DFT results

Co5SnAs2 (Immm)
functional: hybrid DFT (HSE06)
remark: doubtful
formation energy: -0.07 eV per atom

NbRuSi (P-62m)
functional: mBEEF
formation energy: -0.66 eV per atom

Cu6Hf2TiAs6 (P-31m)
functional: PET-MAD-S 1.6 (machine-learned potential)
formation energy: -0.48 eV per atom

V2Mn3Co (R-3m)
functional: DFT (r2SCAN)
remark: doubtful: a missing or small moment may come from starting with too little spin, or none
formation energy: 0.15 eV per atom

Sn7Co2La3 (#65)
functional: GAM
remark: doubtful: it includes the strain energy of another functional's geometry
formation energy: -0.38 eV per atom

L21 AlCo2Ti
functional: MACE-MPA-0 (machine-learned potential)
formation energy: -0.62 eV per atom
measured: formation enthalpy -220 kJ/mol (powder, 298 K, high-temperature direct synthesis calorimetry)

GeSb2S4 (#166)
functional: rev-vdW-DF2
formation energy: -0.15 eV per atom

Sn2Zn2Sr (#11)
functional: hybrid DFT (HSE06)
formation energy: -0.39 eV per atom

PdRhMo6 (#200)
functional: DFT (r2SCAN)
formation energy: 0.07 eV per atom

SnSe (Imm2)
functional: rev-vdW-DF2
formation energy: -0.47 eV per atom
measured: SnSe (Pnma): formation enthalpy -21.7 kcal/mol (298 K, hot-zone calorimetry)

GaAuS2 (#84)
functional: hybrid DFT (HSE06)
formation energy: -0.54 eV per atom

MoWSi4C6 (#156)
functional: DFT (PBEsol)
formation energy: 0.12 eV per atom

InB2N3 (P63/m)
functional: r2SCAN+rVV10
formation energy: -0.67 eV per atom

AgInSn (R3m)
functional: SevenNet-0 (machine-learned potential)
remark: doubtful: it relaxed to a cell whose proportions differ from the given one's by over 8%
formation energy: 0.00 eV per atom

TaCa2O4 (#139)
functional: hybrid DFT (HSE06)
formation energy: -2.81 eV per atom

Mn2KCs2F7 (#139)
functional: PBE+U
formation energy: -3.01 eV per atom